Simulation summary

ordered Zr0.75Ti0.25O2 (space group Amm2, orthorhombic) (uniaxial [100] strain of -1%) was studied in GGA-PBE, where its volume equals 11.2 Å³ per atom.

TiTaNbRu3 (space group Amm2) was studied in r²SCAN, where its volume equals 15.3 Å³ per atom.

Hg2BrI (space group I4mm) (+1% biaxial strain in the (110) plane) was studied in r²SCAN, where its volume equals 35.4 Å³ per atom.

Within PBEsol+U, chromium(III) fluoride (space group R-3c, rhombohedral) (FM) is found to have a volume of 11.3 Å³ per atom.

Within SevenNet-l3i5+D3(BJ) (machine-learned potential), Na2La2Sn3O10 (space group I4/mmm, tetragonal) is found to have a volume of 14.2 Å³ per atom.

Within PBE+D3(BJ), tin nitride (space group I-43d, cubic) is found to have a volume of 14.7 Å³ per atom.

Experiment gives Nb3Te4 (P63/m) a volume of 25.69 Å³/atom (diffraction). Nb3Te4 (space group P63/m) was studied in SevenNet-0 (machine-learned potential), where its volume equals 26.5 Å³ per atom.

Y3Sc3FeSb2 (space group Amm2, orthorhombic) (uniaxial [010] strain of +1%) was studied in vdW-DF-C09, where its volume equals 23.6 Å³ per atom.

GaGe2SbSe5 (space group P3m1, trigonal) was studied in rev-vdW-DF2, where its volume equals 23.5 Å³ per atom.

In the lab, SiO2 (P41212) shows a volume of 14.36 Å³/atom (301 K, diffraction). alpha-cristobalite SiO2 (space group P41212) was studied in GGA-PBE, where its volume equals 13.8 Å³ per atom.

MgCdGa (space group I-4m2, tetragonal) was studied in GGA-PBEsol, where its volume equals 22.7 Å³ per atom.

HfZr5Au2Ag (space group Fmm2, orthorhombic) (+4.5% equibiaxial strain in (001)) was studied in r²SCAN, where its volume equals 21.5 Å³ per atom.

AgCu2Sn (space group P3m1, trigonal) was studied in MACE-MPA-0 (machine-learned potential), where its volume equals 17.5 Å³ per atom.

Hf4ZrSe10 (space group P-3m1) was studied in PBE+D3(BJ), where its volume equals 24.3 Å³ per atom.

Within rev-vdW-DF2, CuSnO2 (space group P4mm, tetragonal) is found to have a volume of 15.5 Å³ per atom.

AuBiCl4 (space group C2/m, monoclinic) was studied in optB88-vdW, where its volume equals 28.9 Å³ per atom.

In the lab, BaTiO3 (Pm-3m) shows a volume of 12.86 Å³/atom (diffraction). Within PBE+U, cubic BaTiO3 (space group Pm-3m) is found to have a volume of 13.2 Å³ per atom.

Within PBE+U, Co2VO3F3 (space group Pmn21) is found to have a volume of 11.3 Å³ per atom.

HfVTiN3 (space group P3m1, trigonal) was studied in GGA-PBEsol, where its volume equals 9.7 Å³ per atom.

As measured, PbTiO3 (P4mm) has a volume of 12.63 Å³/atom (diffraction). Within PET-OMat-S (machine-learned potential), tetragonal perovskite lead titanate is found to have a volume of 14.0 Å³ per atom.

Li2Pb2Mg2O5 (space group P-3m1, trigonal) was studied in PBE+D3, where its volume equals 12.2 Å³ per atom.

Within GGA-PBEsol, Hf3CN2 (space group C2/m, monoclinic) (C2/m-ordered, unlike-pair fraction 44%) is found to have a volume of 11.7 Å³ per atom.

Within GGA-PBEsol, AuCu6 (space group R-3m, rhombohedral) is found to have a volume of 12.4 Å³ per atom.

Within GGA-PBEsol, In2CuSn3 (space group P6_3/mmc, hexagonal) is found to have a volume of 24.8 Å³ per atom.